Calculated properties

RhRuMnHf (F4̄3m) | OFR2 | mean atomic volume 15.1 A^3/atom
AlGa₃InSb₅ (Imm2) | PET-OMat-S (machine-learned potential) | mean atomic volume 31.3 A^3/atom
NbW₂ (Cmmm) | PET-OMat-S (machine-learned potential) | mean atomic volume 16.8 A^3/atom
Sn₃Si₂Ge (Imm2) | GGA-PBEsol | mean atomic volume 27.3 A^3/atom
PdAuAgIn (I-4m2), -2.4% biaxial strain in the (100) plane | GGA-PBEsol | mean atomic volume 16.7 A^3/atom
Ga₄SbAsBi₂ (I4̄) | GGA-PBEsol | mean atomic volume 28.4 A^3/atom
PbCs₂Br₄ (C2/m), -2% biaxial strain in the (010) plane | PET-OMat-S (machine-learned potential) | mean atomic volume 41.4 A^3/atom
RbCl (P6₃/mmc) | GGA-PBEsol | mean atomic volume 34.8 A^3/atom [measured: RbCl (Fm-3m): volume = 35.63 Å³/atom (diffraction)]
Ti2MoSi (Ama2) | HSEsol | mean atomic volume 14.5 A^3/atom
Al₂RuTi (F4̄3m), at 4 GPa | MS2 | mean atomic volume 14.0 A^3/atom
TaLaBa₂O₆ (C2/m), at 2.5 GPa | r2SCAN+D3(BJ)+SOC | mean atomic volume 15.8 A^3/atom
AuHf₄SiC₂ (P6̄m2) | PET-MAD-S 1.6 (machine-learned potential) | mean atomic volume 15.9 A^3/atom
Ru₂TaZr (P4/mmm) | optB88-vdW | mean atomic volume 16.7 A^3/atom
Ga5Al2P3Sb4 (R3m), at 1.5 GPa | GAM | mean atomic volume 25.8 A^3/atom
Ta3RuCd2 (P4/mmm) | r2SCAN+D3(BJ) | mean atomic volume 17.6 A^3/atom
RuVNb (I4mm) | PET-MAD-S 1.6 (machine-learned potential) | mean atomic volume 14.9 A^3/atom
SnInAlSrO₆ (R3) | HSE | mean atomic volume 12.1 A^3/atom
NbTaAsP (Pmm2) | r2SCAN-L | mean atomic volume 16.8 A^3/atom
Mg3Zn2S2SeTe2 (Cm) | PBEsol+D3(BJ) | mean atomic volume 25.0 A^3/atom
TiRu2AgAl2 (Cmmm) | HSE | mean atomic volume 14.2 A^3/atom
V₄N₃ (I4/mmm) | GGA-PBEsol | mean atomic volume 9.2 A^3/atom
Al₂GaAs₃ (C222) | vdW-DF3-opt2 | mean atomic volume 23.2 A^3/atom
WO₃ (Pbcn), at 9 GPa | SevenNet-0 (machine-learned potential) | mean atomic volume 12.5 A^3/atom [measured: WO3 (P21/c) at ambient pressure: volume = 13.24 Å³/atom (diffraction)]
CuAg₂PSe₄ (I4̄) | SCAN0 | mean atomic volume 23.0 A^3/atom